Formula  Space group  Case  measured  Theory  Remark  Result
Y4Zn3In  R-3m, no. 166  Pb-for-In substitution (PbIn), 1 in 4  -  DFT-PBEsol  -  substitution energy -0.06 eV
TiFeCoGa  F-43m, no. 216  -  -  MACE-MPA-0 (machine-learned potential)  -  E_form -0.45 eV atom⁻¹
Hf2Cr3Al  R-3m, no. 166  Ge-for-Al substitution (GeAl), 1 in 4  -  AM05  -  D(E) averaged from about 0.4 eV below to about 0.4 eV above EF 1.101 states/eV per atom
BaPdAuGe2  Cmme, no. 67  Sr-for-Ba substitution (SrBa), 1 in 6  -  vdW-DF3-opt2  -  D(E) averaged from about 0.4 eV below to about 0.4 eV above EF 0.510 states/eV per atom
M'-LuTaO4  P2/c  -  volume 11.92 Å³/atom (diffraction)  DFT (r2SCAN)  -  average volume per atom 12.0 Å³/atom
Ti6RhNi5  C2/m, no. 12  -  -  MACE-MPA-0 (machine-learned potential)  -  bulk modulus K 139 GPa
W2Mo13  P-1, no. 2  -  -  MACE-MPA-0 (machine-learned potential)  -  E_form 0.00 eV atom⁻¹
ZrSnSe4  Pmn21  -  -  DFT (r2SCAN)  doubtful: it includes the strain energy of another functional's geometry  E_form -0.94 eV atom⁻¹
MgLaPd2Zn  I-4m2, no. 119  neutral Mg-on-Zn antisite (MgZn), 25-atom cell  -  DFT (r2SCAN)  -  average outward relaxation of the first-neighbor shell around the defect 0.067 angstrom; displacement d_max of the most displaced host atom 0.090 angstrom
Nb2W2S5Se3  P1  -  -  GFN1-xTB (tight binding)  doubtful: it relaxed to a cell whose proportions differ from the given one's by over 8%  D(E) averaged from about 0.4 eV below to about 0.4 eV above EF 0.548 states/eV per atom
Sn2BiSbSe6  R3, no. 146  -  -  optB88-vdW  -  average volume per atom 30.1 Å³/atom
CsCl-type ruthenium monoaluminide  -  In-for-Ru substitution (InRu), 1 in 16  -  hybrid DFT (HSE06)  doubtful: it includes the strain energy of another functional's geometry  substitution energy 0.33 eV